Computed values

At the DFT (PBE) level, W3ZrN4 in Pm-3m shows a volume of 10.8 Å³/atom.

According to CHGNet 0.3.0 (machine-learned potential), rutile GeO2 in P42/mnm (-3.6% biaxial strain in the (001) plane) has a volume of 9.3 Å³/atom. Measurements on unstrained GeO2 (P42/mnm) find a volume of 9.26 Å³/atom (diffraction).

At the MACE-MPA-0 (machine-learned potential) level, C54 TiSi2 (at 2 GPa) shows a volume of 13.8 Å³/atom. In experiments on TiSi2 (Fddd) at ambient pressure, the volume is 14.14 Å³/atom (diffraction).

According to RPBE, Li2O in Fm-3m has a volume of 8.8 Å³/atom. When it is measured, the volume is 8.23 Å³/atom (diffraction).